Calculated properties

We ran r2SCAN+rVV10 on Cs4Fe2O3Te2 (P-3m1) and found that its ΔE<sub>f</sub> is -1.4 eV/atom.

We ran r2SCANh on tetragonal neodymium vanadate and found that its ΔE<sub>f</sub> is -3.3 eV/atom.

When lithium copper selenide (Li<sub>4</sub>Cu<sub>2</sub>Se<sub>3</sub>) (I-4m2) is calculated with r2SCANh, the ΔE<sub>f</sub> is -1.0 eV/atom.

In experiments on Ni3TeO6 (R3), the formation enthalpy is -1265 kJ/mol (powder, 298 K, transpiration vapour pressure). When nickel orthotellurate (Ni<sub>3</sub>TeO<sub>6</sub>) (P1) is calculated with r2SCAN+U, the ΔE<sub>f</sub> is -1.2 eV/atom.

We ran r2SCAN meta-GGA on ZrCoRuAl intermetallic (I-4m2) and found that its ΔE<sub>f</sub> is -0.6 eV/atom.

We ran r2SCAN meta-GGA on RhSiB (F-43m) and found that its ΔE<sub>f</sub> is 0.2 eV/atom.

When Li3CrH2O2 (Cmmm) is calculated with r2SCAN meta-GGA, the ΔE<sub>f</sub> is -1.5 eV/atom.

We ran DFT (PBE) on LiCa<sub>2</sub>Pd intermetallic (Fm-3m) and found that its ΔE<sub>f</sub> is -0.4 eV/atom.

Measurements on GaSe (phase not stated) find a formation enthalpy of -158.99 kJ/mol (298 K). When 3R-gallium selenide is calculated with rev-vdW-DF2, the ΔE<sub>f</sub> is -0.6 eV/atom.

When cobalt hafnium titanium oxide (CoHfTiO<sub>5</sub>) (Cmc2<sub>1</sub>) is calculated with DFT (PBE), the ΔE<sub>f</sub> is -2.6 eV/atom.

We ran DFT (PBE) on MnH2BO3(OH) (P21) and found that its ΔE<sub>f</sub> is -1.5 eV/atom.

We ran r2SCAN meta-GGA on CuMnS2Tl (Cc) and found that its ΔE<sub>f</sub> is -0.6 eV/atom.

When NdFe2SiC (#63) (spin-paired calculation) is calculated with DFT (PBE), the ΔE<sub>f</sub> is -0.4 eV/atom.

We ran r2SCAN+U on copper nickel oxide (Cu<sub>2</sub>Ni<sub>3</sub>O<sub>8</sub>) (R-3m) and found that its ΔE<sub>f</sub> is -0.7 eV/atom.

When NdRu2SiC (Cmcm) is calculated with DFT (PBE), the ΔE<sub>f</sub> is -0.6 eV/atom.

When calcium zirconium selenide (CaZrSe<sub>2</sub>) (P6<sub>3</sub>/mmc) is calculated with r2SCAN meta-GGA, the ΔE<sub>f</sub> is -1.8 eV/atom.

We ran r2SCAN+rVV10 on yttrium scandium selenide (YScSe<sub>3</sub>) (Cmcm) and found that its ΔE<sub>f</sub> is -2.1 eV/atom.

When tungsten iron carbide (W<sub>3</sub>Fe<sub>3</sub>C) (Fd-3m) is calculated with r2SCAN meta-GGA, the ΔE<sub>f</sub> is 0.0 eV/atom.

When inverse Heusler Fe<sub>2</sub>RhGe is calculated with DFT (PBE), the ΔE<sub>f</sub> is -0.2 eV/atom.

When NiFeVO4 (P4122) is calculated with r2SCAN+U, the ΔE<sub>f</sub> is -1.9 eV/atom.

When ZrCuSiP (P4/nmm) is calculated with r2SCAN meta-GGA, the ΔE<sub>f</sub> is -0.8 eV/atom.

We ran r2SCAN meta-GGA on Cu<sub>2</sub>SiTe<sub>3</sub> (Imm2) and found that its ΔE<sub>f</sub> is -0.1 eV/atom.

We ran r2SCAN meta-GGA on K2NiMnO4 (I-4) and found that its ΔE<sub>f</sub> is -1.6 eV/atom.

We ran HSEsol on Cu2HgHfTe4 (P31) and found that its ΔE<sub>f</sub> is -0.5 eV/atom.